formula, space group, method, calculated band gap [eV], lab value
In2AsSb, P4/nmm, AM05, 0.0, "InAs0.50Sb0.50 (alloy, zinc blende, F-43m): band gap = 0.11 eV (film, 5 K, magneto-infrared transmission)"
indium fluoride, R-3c, HSE06@PBE, 6.4, band gap = 8.2 eV
CaScCu2Al2, P-3m1, HSE06, 0.0, -
calcium triphosphide, C2/m, sX-LDA, 0.6, -